{"formula": "α-Sr2VO4", "xc": "r²SCAN", "electronic DOS in a window of about ±0.2 eV centered on the Fermi energy [states/eV per atom]": 0.280, "spin polarization ratio near the Fermi energy [%]": 96.92, "highest spin moment of any atom [Bohr magnetons]": 0.794}
{"formula": "PtGe2", "sg": "Pnnm", "case": "(100) surface, 11.5 Å film", "xc": "rSCAN", "remark": "doubtful: it includes the strain energy of another functional's geometry", "surface energy σ [J m-2]": 1.58}
{"formula": "HfTi2N2O(110) surface", "sg": "I4mm", "case": "8.6-Å-thick slab", "xc": "revPBE", "work function Φ [eV]": 1.83}
{"formula": "dicopper oxide (Cu2O)", "sg": "Pn-3m", "case": "(111) facet, 4.9-Å-thick slab", "expt.": "ionisation energy = 5.54 eV (cuprite, simple cubic, (111) face, 300 K, photoemission with 6 eV laser light)", "xc": "r²SCAN", "IP [eV]": 5.24}
{"formula": "Ga2TeSe", "sg": "P3m1", "case": "ultrathin sheet, number of layers: 2", "xc": "PBEsol+D3(BJ)", "cleavage energy E_cl [J m-2]": 0.51}
{"formula": "antifluorite dimagnesium stannide", "xc": "WC", "remark": "doubtful", "electronic DOS in a window of about ±0.2 eV centered on the Fermi energy [states/eV per atom]": 0.068}
{"formula": "HfGeSi4N8", "sg": "I-4", "case": "neutral Ge on the Si site (Ge_Si), 28-atom cell, μ_i = μ_i(pure element)", "xc": "PBE", "remark": "doubtful: it includes the strain energy of another functional's geometry", "formation energy E_f [eV]": 2.60}
{"formula": "AlB5As6", "sg": "Pm", "case": "neutral B vacancy (V_B) (site 4 of 5), 24-atom cell, μ_i = μ_i(pure element)", "xc": "PBE+D3", "remark": "doubtful: it includes the strain energy of another functional's geometry", "formation energy E_f [eV]": 1.47}
{"formula": "caesium hexachlorogermanate (Cs2GeCl6)", "sg": "Fm-3m", "case": "(111) facet, 17.7-Å-thick slab", "xc": "PW91", "remark": "doubtful: it includes the strain energy of another functional's geometry", "surface energy σ [J m-2]": 0.04}
{"formula": "Ni4GeSi(100) surface", "sg": "Pmn21", "case": "5.6-Å-thick slab", "xc": "PBEsol", "work function Φ [eV]": 4.92}
{"formula": "Ga3AlN2P2(010) surface", "sg": "Cm", "case": "5.3-Å-thick slab", "xc": "r2SCAN+D3(BJ)", "remark": "doubtful: it includes the strain energy of another functional's geometry", "surface energy σ [J m-2]": 1.25}
{"formula": "Hf2CN(10-10) surface", "sg": "P-3m1", "case": "10.9-Å-thick slab", "xc": "LDA", "average nearest-neighbor distance [Å]": 2.212, "slab thickness between the outermost nuclei [Å]": 9.548, "shortest interatomic contact [Å]": 2.154}
{"formula": "L12 NaPb3(111) surface", "case": "16.8-Å-thick slab", "xc": "PET-OMAD-S (machine-learned potential)", "surface energy σ [J m-2]": 0.28}
{"formula": "scheelite strontium tungsten oxide(001) surface", "case": "8.9-Å-thick slab", "xc": "LDA", "surface energy σ [J m-2]": 0.68}
{"formula": "TaIrS4", "sg": "Pmn21", "case": "ultrathin sheet, number of layers: 2", "xc": "PBE0@PBE", "remark": "doubtful: the step to a band edge, which was taken from another method's bands, may not hold here", "theoretical band gap [eV]": 1.75}
{"formula": "β-mercuric sulfide(110) surface", "sg": "F-43m", "case": "16.7-Å-thick slab", "xc": "PBEsol", "surface energy σ [J m-2]": 0.25}
{"formula": "gallium(III) arsenide (GaAs)", "sg": "Cmc21", "case": "with +1% equibiaxial strain applied parallel to (10-10)", "expt.": "unstrained GaAs (F-43m): band gap = 1.5 eV (300 K)", "xc": "PBEsol", "theoretical widest band gap in the vicinity of the Fermi level [eV]": 0.247, "theoretical HOMO-LUMO gap [eV]": 0.247}
{"formula": "CaCdF4", "sg": "R-3m", "xc": "PBE", "theoretical band gap [eV]": 4.49}
{"formula": "InGaAs2", "sg": "P1", "case": "neutral H interstitial (H_i), simulation box of 24 atoms", "xc": "r²SCAN", "maximum displacement of a host atom from its unrelaxed position [Å]": 0.476}
{"formula": "SnGeTe2", "case": "sheet", "xc": "PBE+rVV10L", "theoretical band gap [eV]": 0.86}
{"formula": "hexagonal WO3", "sg": "P6/mmm", "case": "(11-20) surface, 8.6 Å film", "expt.": "WO3 (P21/c): electron affinity = 6.4 eV", "xc": "PBEsol", "electron affinity [eV]": 6.22}
{"formula": "NiFe(001) surface", "sg": "C2/m", "case": "17.0-Å-thick slab", "xc": "PBEsol", "surface energy σ [J m-2]": 2.75}
{"formula": "ZrTiS2Se2", "sg": "Pm", "xc": "LDA", "electronic DOS in a window of about ±0.4 eV centered on the Fermi energy [states/eV per atom]": 0.189}
{"formula": "InGaNSb", "sg": "R3m", "xc": "PBE+D3", "electronic DOS in a window of about ±0.4 eV centered on the Fermi energy [states/eV per atom]": 0.231}